Simulation summary

Compound, Symmetry, Case, Theory, Remark, Cell volume per atom [Å^3/atom], measured
Pt3ZrTeSe7, #156, under 1.5 GPa pressure, rev-vdW-DF2, -, 21.8, -
Ni2Se3, #148, under biaxial strain of -1% in the (0001) plane, PET-MAD-S 1.6 (machine-learned potential), -, 17.3, -
In2Al4PSb5, Cm, -, DFT-r2SCAN, -, 29.7, -
SrAg2SnS3Se, #1, +0.75% axial strain in the [010] direction, DFT-PBEsol, -, 23.8, -
MgLa2ZrO6, #148, under biaxial strain of +1.5% in the (0001) plane, DFT-PBEsol, -, 13.2, -
Nb5CN4, #166, -, DFT-PBEsol, -, 10.6, -
Cu2ZrTe3, #11, -, rev-vdW-DF2, -, 25.6, -
GaBr2I, #12, -, r2SCAN+D3(BJ), -, 37.6, -
Ca2RuCoSn4, #38, under biaxial strain of +1% in the (001) plane, MACE-MPA-0 (machine-learned potential), -, 22.2, -
InGa2, I4/mmm, +1% biaxial strain in the (001) plane, BEEF-vdW, "doubtful: the k-mesh, or the interpolation on it, may be too coarse", 23.1, -
nickel orthosilicate (Ni2SiO4), #227, -1% axial strain in the [111] direction, PET-OMat-S (machine-learned potential), -, 9.5, "unstrained Ni2SiO4 (Fd-3m): volume 9.30 Å³/atom (293 K, diffraction)"
CaTlO6I, P312, -, DFT-HSE06, -, 14.1, -